| compound | symmetry | method | calculated least direct gap [eV] | experiment |
|---|---|---|---|---|
| orthorhombic Ga₂AlN₃ | No. 44 | DFT (r2SCAN) | 2.96 | Ga2AlN3 (alloy, P63mc): band gap = 4.09 eV (film, photoluminescence peak) |
| La2SiO4Se | Pbcm | DFT (r2SCAN) | 2.97 | - |